GGA-PBEsol gives tetragonal AgLi2AsS4 (I-42m, #121) a c13 of 33.74 GPa, a c33 of 45.06 GPa, a c44 of 14.87 GPa, a Poisson's ratio (Voigt–Reuss–Hill average) of 0.351, a longitudinal sound velocity vl (polycrystalline) of 4.238 km/s and a vt (polycrystal) of 2.033 km/s.

HSE06 predicts that tetragonal Y4AsTe3(100) surface (I4/mmm, #139) (film thickness 9.0 Å) has a theoretical energy band gap of 0.00 eV.

r²SCAN+D3(BJ)+SOC gives a nanosheet of orthorhombic WTaS4 (Pmmn, #59) (1L) a formation enthalpy of -1.03 eV per atom.

N12 gives Al substituting for Ni (site 5 of 5) in VNi12Sb3 (P4/mmm) (8.33% Al) an electronic density of states near the Fermi level (within about 0.4 eV) of 0.776 states/eV per atom.

When CoCu2Ba2O2S2 (I4/mmm) is measured, the ordered moment is 4.5 μB (for Co, 5 K, powder neutron diffraction). r²SCAN predicts that tetragonal CoCu2Ba2O2S2 (I4/mmm, #139) has an electronic density of states near the Fermi level (within about 0.4 eV) of 0.126 states/eV per atom and a largest local magnetic moment (spin contribution) of 2.426 Bohr magnetons.

mBEEF predicts that monoclinic RuFe2CrTa2 (C2/m, #12) (remark: doubtful: it includes the strain energy of another functional's geometry) has a formation enthalpy of -0.07 eV per atom.

r²SCAN+D3(BJ)-ATM predicts that substitutional sulfur on the nitrogen site (site 1 of 3) in trigonal ZrHfCN (P3m1, #156) (substitution level 1/9) has an electronic density of states near the Fermi level (within about 0.4 eV) of 0.226 states/eV per atom.

r²SCAN+rVV10 predicts that CsPdO6I (P312) has a theoretical largest energy gap near the Fermi level of 1.978 eV and a theoretical highest occupied to lowest unoccupied eigenvalue gap of 1.978 eV.

GGA-PBEsol gives tetragonal Cu2Pt3W (P4/mmm, #123) an electronic density of states near the Fermi level (within about 0.4 eV) of 0.611 states/eV per atom.

HSE12s predicts that BaCuO2 (P4/mmm) has a theoretical energy band gap of 0.00 eV.

rev-vdW-DF2 predicts that a neutral W-on-Nb antisite (site 3 of 3) in a sheet of Nb3WSe8 (36-atom cell, from the pure elements) (remark: doubtful: it includes the strain energy of another functional's geometry) has an E_form of 1.02 eV.

LDA gives cubic RhNaF6(001) surface (Fm-3m, #225) (film thickness 4.2 Å) an electronic density of states near the Fermi level (within about 0.2 eV) of 0.931 states/eV per atom, a spin polarization near the Fermi level of -99.89 % and a largest local magnetic moment (spin contribution) of 1.111 Bohr magnetons.

PBE0 gives monoclinic Ga5CuTe8 (C2, #5) a theoretical largest energy gap near the Fermi level of 1.524 eV and a theoretical highest occupied to lowest unoccupied eigenvalue gap of 1.524 eV.

rev-vdW-DF2 predicts that a neutral tellurium-on-scandium antisite defect (next to 1 Se, 2 Si and 3 Te) in triclinic Sc6Si2Te3Se (P-1, #2) (supercell size: 36 atoms) has an electronic density of states near the Fermi level (within about 0.4 eV) of 0.379 states/eV per atom.

PET-OMat-S (machine-learned potential) predicts that a neutral Ti vacancy (next to 2 C and 4 N) in HfTi3C2N2 (P4/mmm) (32-atom cell, from the pure elements) has an E_form of 4.59 eV.

r²SCAN predicts that monoclinic In3AsS3 (Cm, #8) has a formation enthalpy of -0.62 eV per atom.